[DFT (r2SCAN)] Sr2Y2Se5 (No. 12), non-spin-polarized: formation energy per atom = -2.2 eV per atom
[DFT (r2SCAN)] MgMo3O6 (No. 8): formation energy per atom = -2.0 eV per atom
[DFT (r2SCAN)] AgHgSiF7 (I212121), (110) surface (remark: may be polar): surface energy σ = 0.2 J/m^2
[hybrid DFT (HSE06)] Zn3TeO6 (No. 146): theoretical E_gap = 3.2 eV
[r²SCAN+U] BiCrO3 (Pnma): magnetization M = 0.0 μB/atom [measured: BiCrO3 (C2/c): saturation moment per atom 0.01 μB (in a saturating field, approximate weak net moment of antiferromagnet, below 120 K)]
[DFT (r2SCAN)] Hf3O (R-3c): density = 13.36 g/cm3, decomposition energy ΔE_d (compound minus competing phases) = 6 meV atom⁻¹, energy of cohesion = 6.94 eV per atom, DOS at the Fermi level = 0.25 per eV per atom
[r²SCAN+rVV10] InGeSb (P3): formation energy per atom = -0.1 eV per atom
[DFT (r2SCAN)] NbInAl2 (Pmma), no spin: density = 5.67 g/cm3, energy of cohesion = 4.19 eV per atom, DOS at the Fermi level = 0.436 per eV per atom
[DFT (r2SCAN)] CaAl5P3 (No. 14): theoretical E_gap = 0.0 eV
[DFT (r2SCAN)] Nb6NiAl (Pm-3), (110) surface: surface energy σ = 2.4 J/m^2
[r²SCANh] Mg3Be7H20 (No. 4): average E_des (full H2 desorption) = 0.45 eV per molecule, total mass fraction releasable as H2 = 12.91 %
[r²SCAN+rVV10] HgCdO2 (No. 14): formation energy per atom = -0.8 eV per atom
[DFT (r2SCAN)] Cu2Mn3Te4 (No. 60): site magnetic moment (max.) = 4.42 Bohr magnetons, magnetic polarization J = 0.00 T, magnetic energy difference ΔE = E_other − E_FM (lowest-energy other order) = -97.8 meV per magnetic atom
[DFT (r2SCAN)] Zn2Sc2O5 (No. 194): formation energy per atom = -2.8 eV per atom
[DFT (r2SCAN)] hexagonal CaAl2O4: density = 2.94 g/cm3, decomposition energy ΔE_d (compound minus competing phases) = 20 meV atom⁻¹, energy of cohesion = 6.25 eV per atom [measured: CaAl2O4 (P21/c): density 2.98 g/cm³]
[r²SCANh] MgGa2S4 (I-4): magnetization M = 0.0 μB/atom
[DFT (r2SCAN)] InF3 (No. 167): theoretical minimum vertical gap between the valence and conduction bands = 5.17 eV [measured: band gap 8.2 eV]
[r²SCAN+rVV10] YBiIrO5 (No. 129): density = 8.19 g/cm3, decomposition energy ΔE_d (compound minus competing phases) = 221 meV atom⁻¹, energy of cohesion = 5.41 eV per atom, DOS at the Fermi level = 0.32 per eV per atom
[an optimally tuned hybrid with spin-orbit coupling] LiSrP (No. 194): theoretical E_gap = 2.3 eV
[r²SCAN+U+rVV10] CuRh2O6 (Pnnm): magnetization M = 0.0 μB/atom
[r²SCAN+DMFT at 600 K with a fixed double counting, paramagnetic] Ni7Ge (No. 225): band gap of the paramagnetic state from DMFT = 0.0 eV, largest instantaneous local magnetic moment along one axis from DMFT = 1.02 Bohr magnetons, largest persistent on-site moment along one axis in the paramagnetic DMFT solution = 0.23 Bohr magnetons
[hybrid DFT (HSE06)] TlFeO3 (No. 160): theoretical E_gap = 1.7 eV
[hybrid DFT (HSE06)] antipolar orthorhombic ZrO2: theoretical minimum vertical gap between the valence and conduction bands = 5.52 eV, theoretical electronic band gap E_g with SOC included = 5.38 eV [measured: ZrO2 (monoclinic, P21/c): smallest direct gap 5.3 eV (electron energy loss spectroscopy); ZrO2 (phase not stated): band gap 5.8 eV (gate oxide)]
[r²SCAN+rVV10] CuMgCrTe3 (P3m1) (remark: the magnetic order is undecided): magnetization M = 0.5 μB/atom
[the learned potential PET-MAD, at its own relaxed structure and not DFT's] BaHfWO6 (No. 76): volume after relaxation with a machine learning potential = 15.62 Å3/atom, MLFF-predicted E_form after MLFF relaxation = -3.049 eV per atom, machine-learned force field energy above the hull of competing phases at MLFF-optimised geometries = 148 meV atom⁻¹
[DFT (r2SCAN)] Mn4Cu2AlGe (No. 107): incompressibility = 102 GPa
[PBEsol+DMFT at 600 K with a fixed double counting] Cr3Co7Ga6 (P4/mmm): magnetic-ion share of the DMFT DOS at the gap edge where that share is smaller (0 if gapless or if a wide band sets the gap) = 0.00 %
[DFT (r2SCAN)] NiAs-type CrTe: density = 6.28 g/cm3, decomposition energy ΔE_d (compound minus competing phases) = 30 meV atom⁻¹, energy of cohesion = 3.25 eV per atom, DOS at the Fermi level = 0.38 per eV per atom
[hybrid DFT (HSE06)] MgScAlHfO6 (No. 146): theoretical E_gap = 6.8 eV
[DFT (r2SCAN)] Au5BO4 (No. 111): formation energy per atom = -0.4 eV per atom
[r²SCAN+U] KBaFe3O6 (No. 4): magnetization M = 0.0 μB/atom
[r²SCAN+U] NiAlO2 (No. 11): cell volume per atom = 10 Å3/atom